Crystal, Symmetry, System, lab value, Theory, Result
Ni4PtFeMn4, -, "(110) film, thickness: approx. 9 Å, indexing: ordered cell, substitution: Co for outermost Mn", -, HSE06, net magnetization 2.2 μB/atom
BeP2 (beryllium diphosphide), P41212, "(001) surface plane, 8.5 Å thick film", -, PET-OMat-S (machine-learned potential), specific surface energy 0.7 J/m^2
2H-WS2, P63/mmc, -, "WS2 (single layer, P63/mmc): hole mass = 0.4 m_e (monolayer, film, 110 K, ARPES)", r²SCAN+D3(BJ), reciprocal of the direction-averaged inverse hole effective mass 0.641 m0
Ba4SnP, P4/mmm, "neutral P-on-Sn antisite, 24-atom cell", -, r²SCAN+SOC, average DOS within approximately ±0.4 eV of the Fermi level 0.536 states/eV per atom
ordered Ta0.5Nb0.5W2(10-10) slab, P-3m1, 11.7 Å thick film, -, LDA, workfunction 4.1 eV
Ag5Pt2Ni2, Immm, -, -, SevenNet-l3i5 (machine-learned potential), transverse acoustic velocity vT in polycrystalline form 1.591 km s⁻¹; Debye temperature from elastic constants 212.2 K
InAuTe2, Pccm, "sheet, 4 monolayers", -, LDA, valence band maximum below the vacuum level 5.3 eV
HfGa2CdO6(10-10) slab, P-3m1, 8.9 Å thick film, -, r²SCAN, specific surface energy 0.7 J/m^2
Sn3CdSe4, R-3m, -, -, MGGAC, calculated maximum bandgap in the neighbourhood of the Fermi energy 0.237 eV; calculated gap between the highest occupied and lowest unoccupied levels 0.237 eV
Li2ZnSi, P63/mmc, -, -, rVV10, average DOS within approximately ±0.2 eV of the Fermi level 0.087 states/eV per atom
LiCdBO3 (lithium cadmium borate), P-1, "(001) surface plane, 5.5 Å thick film", -, BEEF-vdW, valence band maximum below the vacuum level 6.1 eV
RhPtAg, P4/nmm, -, -, HSE06, formation energy 0.0 eV/atom
Mo3NbTa2(110) slab, P4/mmm, 6.8 Å thick film, -, HSE06, workfunction 4.7 eV
GaSc5N6(010) slab, C2/m, 4.7 Å thick film, -, PBEsol, calculated energy band gap 0.0 eV
NiPt2Si4(11-20) slab, R-3m, 9.4 Å thick film, -, r²SCAN, workfunction 5.0 eV
GaHf2N(11-20) slab, R-3m, 7.9 Å thick film, -, PBEsol, workfunction 3.5 eV